DFT results

According to r²SCAN+rVV10, KInGe4Se6S4 (I-4) has a volume of 34 Å³/atom.

According to r²SCAN, cubic LiAlO2 (#227) has a volume of 8 Å³/atom. As measured, LiAlO2 (P41212) has a volume of 10.52 Å³/atom (diffraction).